Compound, Space group, Case, Functional, Mean atomic volume [Å^3/atom], experiment
thallium bismuth disulfide (TlBiS2), R-3m, at 2 GPa, PET-OMAD-S (machine-learned potential), 25, "TlBiS2 (R-3m) at ambient pressure: volume 26.59 Å³/atom (295 K, diffraction)"
fluorite-type AuIn2, -, +2% biaxial strain in the (111) plane, PBEsol, 24, unstrained AuIn2 (Fm-3m): volume 22.91 Å³/atom (diffraction)
titanium(III) nitride (TiN), -, -, r2SCAN, 9, volume 9.51 Å³/atom (diffraction)
dipotassium telluride (K2Te), Fm-3m, -1% biaxial strain in the (001) plane, PET-MAD-S 1.6 (machine-learned potential), 45, unstrained K2Te (Fm-3m): volume 46.50 Å³/atom (diffraction)
CdCS3, R-3c, -, SevenNet-0+D3(BJ) (machine-learned potential), 20, -
NaNCO, R3m, -, MACE-MPA-0 (machine-learned potential), 15, volume 13.93 Å³/atom (diffraction)
PtCuAl2, P4/mmm, -, PBEsol, 14, -
delafossite copper aluminum dioxide, R-3m, -, PET-OMat-S (machine-learned potential), 10, volume 10.04 Å³/atom (diffraction)
Hg2SeTe, R3m, -, Stillinger-Weber (force field), 31, -
magnesium monoxide (MgO), -, -, PET-MAD-S 1.6+D3(BJ) (machine-learned potential), 9, "volume 9.35 Å³/atom (300 K, diffraction)"
Ga2AlP3, P3m1, -, r2SCAN, 21, -
hexagonal nickel monoantimonide, -, -, PBEsol, 17, volume 17.22 Å³/atom (diffraction)
CSi7, P-4m2, -, LDA, 17, -
copper dialuminide (CuAl2), P-3m1, -, PET-OMat-S (machine-learned potential), 15, CuAl2 (I4/mcm): volume 14.96 Å³/atom (diffraction)
Heusler LiAg2Sn, Fm-3m, -, PET-MAD-S 1.6 (machine-learned potential), 18, "volume 17.90 Å³/atom (293 K, diffraction)"
Hf2Ge, I4/mcm, -1.2% biaxial strain in the (001) plane, PET-OMAD-S (machine-learned potential), 19, -